Simulation summary

BaLa₂O₄ (barium lanthanum oxide) (Fd3̄m) by MACE-MPA-0 (machine-learned potential) -> formation enthalpy -3.34 eV atom⁻¹
ordered Mg₀.₂Hg₀.₄Zn₀.₄Se (R3m) by MS0 (remark: doubtful: it includes the strain energy of another functional's geometry) -> formation enthalpy -0.61 eV atom⁻¹
Sb₃InTe₆ (R3̄m), R-3m order with 17% unlike pairs by rev-vdW-DF2 -> formation enthalpy -0.16 eV atom⁻¹
Sc₆CoSe₂ (scandium cobalt selenide) (P6̄2m) by r2SCAN meta-GGA -> formation enthalpy -0.84 eV atom⁻¹
Au-Cu-Al compound AuCu₂Al (P4/mmm) by DFT (PBEsol) -> formation enthalpy -0.25 eV atom⁻¹
C₃Si (Pmma) by DFT (PBEsol) -> formation enthalpy 0.42 eV atom⁻¹
ordered Ta₀.₅Nb₀.₅W₂ (C2/m) by r2SCAN meta-GGA -> formation enthalpy -0.09 eV atom⁻¹
Ru-Al compound Ru₅Al₆ (Immm) by PET-OMat-S (machine-learned potential) -> formation enthalpy -0.57 eV atom⁻¹
HfNi₆Ge₆ (hafnium nickel germanide) (P6/mmm) by PET-OMat-S (machine-learned potential) -> formation enthalpy -0.33 eV atom⁻¹
Pd-Al compound Pd₃Al (Fm3̄m) by optB86b-vdW -> formation enthalpy -0.57 eV atom⁻¹
Ta3VRh2 (Fmm2) by HSE06 hybrid DFT -> formation enthalpy -0.33 eV atom⁻¹
V2Pt3Zn (P4/mmm) by SOGGA11 -> formation enthalpy -0.64 eV atom⁻¹
AlIn₂PAs₂ (P3̄m1) by r2SCAN meta-GGA -> formation enthalpy -0.17 eV atom⁻¹
ZrSiO4 (R-3m) by optB86b-vdW -> formation enthalpy -2.65 eV atom⁻¹; vs observed: ZrSiO4 (I41/amd): formation enthalpy -2024 kJ/mol (298 K, NIST-JANAF thermochemical tables)
Zr3N (P6322) by r2SCAN+rVV10 -> formation enthalpy -1.09 eV atom⁻¹
ordered ZnS₀.₆Se₀.₄ (Cm) by r2SCAN meta-GGA -> formation enthalpy -0.92 eV atom⁻¹
PbFe₂F₆ (lead iron fluoride) (P3̄1m) by MS-PBEl (remark: doubtful: it includes the strain energy of another functional's geometry) -> formation enthalpy -1.98 eV atom⁻¹
Cd₇S₅Se₂ (C2/m) by MACE-MPA-0 (machine-learned potential) -> formation enthalpy -0.50 eV atom⁻¹
V-Re compound VRe (Imma) by DFT-LDA (remark: doubtful: it includes the strain energy of another functional's geometry) -> formation enthalpy -0.30 eV atom⁻¹
Li₄IrO₄ (lithium iridium oxide) (I4/m) by DFT (PBEsol) (remark: not the ground state) -> formation enthalpy -1.54 eV atom⁻¹
YMnNiGe2 (I-4m2) by r2SCAN meta-GGA (remark: doubtful: it includes the strain energy of another functional's geometry) -> formation enthalpy -0.65 eV atom⁻¹
Ti₄MoSi₃ (titanium molybdenum silicide) (Cmmm) by r2SCAN meta-GGA -> formation enthalpy -0.55 eV atom⁻¹
ordered In₀.₈₇₅Ga₀.₁₂₅Sb₀.₆₂₅As₀.₃₇₅ (P3m1) by r2SCAN meta-GGA -> formation enthalpy -0.24 eV atom⁻¹
MnRhAu (P4/nmm) by MACE-MPA-0 (machine-learned potential) -> formation enthalpy -0.07 eV atom⁻¹
Nb-Pd-Au compound NbPd₃Au₅ (Imm2) by DFT (PBEsol) -> formation enthalpy -0.17 eV atom⁻¹
LiCsGeF₆ (P312) by PET-MAD-S 1.6 (machine-learned potential) -> formation enthalpy -2.99 eV atom⁻¹
NbCo3Ge2 (P4/mmm) by MACE-MPA-0 (machine-learned potential) -> formation enthalpy -0.16 eV atom⁻¹
ZnAs₂ (zinc arsenide) (I4₁22) by RPA@r2SCAN -> formation enthalpy -0.16 eV atom⁻¹; vs observed: ZnAs2 (P21/c): formation enthalpy -10 kcal/mol (298 K)
LiZrIrSi (lithium zirconium iridium silicide) (F4̄3m) by HSE06 hybrid DFT -> formation enthalpy -0.98 eV atom⁻¹
CdPt4PdSb (P4/mmm) by HSE06 hybrid DFT (remark: doubtful: it includes the strain energy of another functional's geometry) -> formation enthalpy -0.45 eV atom⁻¹
CsMnI3 (Pm-3m) by HSE06 hybrid DFT -> formation enthalpy -1.28 eV atom⁻¹
ordered Mg₀.₂₅Cd₀.₂₅Hg₀.₅Se (R3m), R3m order with 30% unlike pairs by r2SCAN meta-GGA -> formation enthalpy -0.67 eV atom⁻¹